DFT results

caesium hexafluoromanganate(IV) [P-3m1] (+2% biaxial strain in the (0001) plane) was studied in PBEsol (remark: doubtful), where its maximum first-shell bond length around cesium equals 3.204 angstrom and its lattice strain perpendicular to the (0001) planes equals -1.730 %.
Within PET-OMAD-S (machine-learned potential), Ga2Pt4ScMg [Amm2] (remark: without LO-TO splitting) is found to have an ω_max(Γ) of 285 1/cm.
Within r²SCAN+D3(BJ), Cu8V [I4/mmm] (on the lattice of VRh8) is found to have a magnetization M of 0.34 μB per atom.
Measurements on MgO (Fm-3m) find a volume of 9.35 Å³/atom (300 K, diffraction). magnesium monoxide [Fm-3m] was studied in SevenNet-l3i5 (machine-learned potential), where its cell volume per atom equals 9.6 A^3/atom.
Within r²SCAN+D3(BJ), WCl3Br [C2/m] is found to have a cell volume per atom of 24.4 A^3/atom.
Y6P3As2Bi [C2/m] (on the lattice of La6P3As2Bi) was studied in HSE06, where its calculated bandgap equals 0.00 eV.
Y4AsC2Se [P2/m] was studied in r²SCAN+SOC, where its calculated bandgap equals 0.00 eV.
ordered In0.8Ga0.2P0.8Sb0.2 [R3m] was studied in PET-MAD-S 1.6 (machine-learned potential), where its K_0 equals 61 GPa.
Ti3Co2Cu2 [I4/mmm] (at 12 GPa) was studied in PBEsol (remark: doubtful), where its average DOS within approximately ±0.2 eV of the Fermi level equals 0.804 states/eV per atom and its maximum local spin moment equals 0.001 μ_B.
Experimentally, CO2 (Pa-3) at ambient pressure has a volume of 14.82 Å³/atom (150 K, diffraction). Within LDA, CO2 [P42/mnm] (at 2 GPa) is found to have a cell volume per atom of 11.0 A^3/atom.
AlMo3Nb3Ta [R3] (-0.75% biaxial strain in the (11-20) plane) was studied in r²SCAN, where its lattice constant c equals 8.805 angstrom, its volumetric mass density equals 9.650 g/cm3, its ⟨d_NN⟩ equals 2.619 angstrom, its minimum first-shell distance around Mo equals 2.538 angstrom, its maximum first-shell bond length around molybdenum equals 3.172 angstrom and its lattice strain perpendicular to the (11-20) planes equals 0.690 %.
Ba2SrAl2SnS9 [P-3m1] was studied in r²SCAN, where its cell volume per atom equals 22.8 A^3/atom.